Computed values

## B3P2Sb (P3m1, No. 156), -0.5% biaxial strain in the (0001) plane
HSE results
calculated band gap: 0.78 eV

## GaAuTe2 (I-42d, No. 122), on the lattice of AuInTe2
HSEsol results
calculated band gap: 0.00 eV

## Al2Se3 (Cc, No. 9), -1% biaxial strain in the (001) plane
HISS results
calculated band gap: 3.47 eV
lab value: unstrained Al2Se3 (Cc): band gap = 3.1 eV

## Sr4OSe3 (P4/mmm)
r²SCAN results
calculated band gap: 2.15 eV

## Zn3BeS4 (P-43m, No. 215), -0.8% uniaxial strain along [001]
N12 results
calculated band gap: 3.12 eV

## MgHgO2 (P63/mmc)
DD-RSH-CAM results
calculated band gap: 4.20 eV

## Ti3S5Se (R3), on the lattice of Hf3S5Se
BEEF-vdW results
calculated band gap: 0.52 eV

## InSbS4 (P2/m, No. 10), -1.5% uniaxial strain along [010]
HSE06+D3 results
calculated band gap: 1.14 eV

## AlSiS (R-3m, No. 166), +0.75% biaxial strain in the (0001) plane
DFT-LDA results
calculated band gap: 0.94 eV

## 3R-AlCuO2, +3% biaxial strain in the (10-10) plane
r²SCAN results
calculated band gap: 1.84 eV

## PdTiGe (F-43m, No. 216), +1.5% biaxial strain in the (110) plane, other dimensions held
HSE results
calculated band gap: 0.90 eV

## In2S2Te (I41md)
r²SCAN results
calculated band gap: 1.99 eV

## Sr2H4SeS3 (Cm, No. 8), -1% uniaxial strain along [001]
mBEEF results
calculated band gap: 4.00 eV

## Ta4Sr2Pb3Ba3O18 (P-6, No. 174)
TASK results
calculated band gap: 3.49 eV

## TlLiI2 (Cmcm, No. 63)
HSE results
calculated band gap: 3.57 eV

## Cd2Sn2S3Te (Amm2)
rVV10 results
calculated band gap: 0.00 eV

## Cs3H2F (P-3m1, No. 164)
r²SCAN results
calculated band gap: 3.21 eV

## SiGe5P6 (Cm, No. 8)
DFT-LDA results
calculated band gap: 0.00 eV

## GaTlK2Se6 (Cm, No. 8)
B1WC results
calculated band gap: 0.83 eV

## Tl2RbKO2 (Cm, No. 8), -2.4% biaxial strain in the (010) plane
HSE results
calculated band gap: 1.92 eV

## AlIr2ZrCa (I-4m2, No. 119)
DFT-LDA results
calculated band gap: 0.00 eV

## gamma-FeSi2, -0.5% biaxial strain in the (111) plane
HSE results
calculated band gap: 0.00 eV
lab value: unstrained FeSi2 (β, Cmce): band gap = 0.85 eV (direct)

## Ga5N2As3 (R3m), on the lattice of Ga5N2P3
BEEF-vdW results
calculated band gap: 0.00 eV

## AlIn2NAs2 (P3m1, No. 156)
sX-LDA results
calculated band gap: 0.00 eV

## Li3As (Fm-3m, No. 225)
HSE results
calculated band gap: 1.82 eV

## Ag2CaGeS4 (I222, No. 23)
HSE results
calculated band gap: 1.27 eV

## CrPtS2 (R-3m)
GGA-PBEsol results
calculated band gap: 0.00 eV

## NbGdO4 (I41/amd, No. 141)
HSE results
calculated band gap: 5.67 eV
lab value: NbGdO4 (monoclinic fergusonite, C2/c): band gap = 4.93 eV (powder, UV-vis diffuse reflectance)

## Ni2PtCoGeSi (P4mm, No. 99)
HSEsol results
calculated band gap: 0.00 eV

## PdMoV (P4/nmm, No. 129)
GGA-PBEsol results
calculated band gap: 0.00 eV

## Ga4InPAs4 (R3m, No. 160), -0.75% biaxial strain in the (0001) plane
r2SCAN+D4 results
calculated band gap: 0.63 eV

## Rb3ClBr2 (P-3m1, No. 164), on the lattice of Cs3ClBr2
HSE results
calculated band gap: 5.08 eV